## Hf1 Te4 W1, atomically thin sheet
HSE06 results
calculated energy gap: 0.00 eV

## rock-salt LiBr (Fm-3m), +1.8% shear strain between [001] and [110]
HSE06@PBE results
calculated lowest direct bandgap: 5.958 eV
observed: unstrained LiBr (Fm-3m): band gap 7.6 eV

## Ga2 In1 P3 (#119)
PET-OMat-S (machine-learned potential) results
bulk modulus B_0: 69 GPa

## Al1 Ga1 P2 (#8), +0.8% isotropic strain within the (001) plane
PET-MAD-S 1.6 (machine-learned potential) results
volume: 20.6 Å³ per atom

## zinc blende GaAs (#216), +2% uniaxial deformation along [110]
GFN1-xTB (tight binding) results
remark: without LO-TO splitting
highest optical phonon frequency at Γ: 214 1/cm
observed: unstrained GaAs (F-43m): highest zone-centre phonon 269 cm⁻¹ (far-infrared ellipsometry)

## Mg1 O2 Zn1 (#166), uniaxial [0001] strain of +2.4%, laterally clamped
PBE results
remark: without LO-TO splitting
highest optical phonon frequency at Γ: 505 1/cm

## Hf1 Se1 Te1, atomically thin sheet, under an in-plane biaxial strain of +2.4%
optB88-vdW results
VBM depth below vacuum: 5.13 eV

## chalcopyrite CuGaSe2, at p = 4 GPa
PET-OMat-S (machine-learned potential) results
volume: 21.4 Å³ per atom
observed: CuGaSe2 (I-42d) at ambient pressure: volume 21.76 Å³/atom (293 K, diffraction)

## YbGePI (R3m)
rev-vdW-DF2 results
volume: 26.6 Å³ per atom

## Cl1 N1 Pt2 (#115)
MACE-MPA-0 (machine-learned potential) results
formation energy per atom: 0.30 eV atom⁻¹

## Hf1 S4 W1 (#115)
WC results
density of states within about 0.2 eV of the Fermi energy: 0.696 states/eV per atom

## rutile SnO2 (#136), -1% isotropic strain within the (110) plane
HSEsol results
calculated lowest direct bandgap: 2.976 eV
observed: unstrained SnO2 (rutile, P42/mnm): band gap 3.5 eV

## cubic CsSnBr3 (Pm-3m), +2.4% biaxial strain in the (001) plane
CHGNet 0.3.0 (machine-learned potential) results
volume: 42.7 Å³ per atom

## N3 V2 (#164)
PBEsol results
formation energy per atom: -0.97 eV atom⁻¹

## Ga6 S1 Se5 (#8)
LDA results
effective mass of electrons: 0.12 m0

## Cs4 I12 Sn1 Zr1 (#166)
PET-MAD-S 1.6+D3(BJ) (machine-learned potential) results
formation energy per atom: -1.53 eV atom⁻¹

## Cd1 Mg3 S1 Te3 (#25)
PBEsol results
effective mass of electrons: 0.16 m0

## double perovskite Ba2CaTeO6
r²SCAN+SOC results
volume: 14.9 Å³ per atom

## Cr1 N2 Nb1 (#187), FM state
r²SCAN+rVV10 results
calculated energy gap: 0.00 eV

## Hf1 Se2 Te2 Ti1, atomically thin sheet, using the HfZrSe2Te2 cell parameters
PBE results
remark: doubtful
density of states within about 0.2 eV of the Fermi energy: 0.238 states/eV per atom

## Ag2 Cu1 Sn1 (#25)
TPSS results
remark: doubtful: it includes the strain energy of another functional's geometry
formation energy per atom: 0.01 eV atom⁻¹

## O6 Si2 Sn1 (#5)
RPBE results
effective mass of electrons: 0.61 m0

## C2 Si1 Sn1 (#115), +1.6% uniaxial deformation along [100]
PBE results
volume: 13.3 Å³ per atom

## RuPdZn2 (Pmm2)
LDA results
formation energy per atom: -0.11 eV atom⁻¹